Calculated properties

Task: estimate the r2SCAN result for CoNiBeSi in P21.
Answer: mean atomic volume 10.0 Å³/atom

Task: estimate the r2SCAN result for Ti7Al13 in Pmmm, No. 47.
Answer: mean atomic volume 15.8 Å³/atom

Task: estimate the r2SCAN+rVV10 result for KGd3O2NI3 in C2/m, No. 12.
Answer: mean atomic volume 26.5 Å³/atom

Q: What does r2SCAN give for Ni2Pd5Al8 in R-3m, No. 166?
A: The mean atomic volume is 14.1 Å³/atom.

When MgTa2O6 (P42/mnm) is measured, the volume is 11.38 Å³/atom (diffraction).
Q: What does HSE06 give for MgTa2O6 in I4_1/amd, No. 141?
A: The mean atomic volume is 12.8 Å³/atom.

Task: estimate the HSE06 result for Pb2ScNbO6 in R3.
Answer: mean atomic volume 13.7 Å³/atom

Task: estimate the r2SCAN result for Ni4Zn5As4 in P-43m, No. 215.
Answer: mean atomic volume 14.5 Å³/atom

Task: estimate the r2SCAN+rVV10 result for Mg11ZnSe12 in P3m1.
Answer: mean atomic volume 20.1 Å³/atom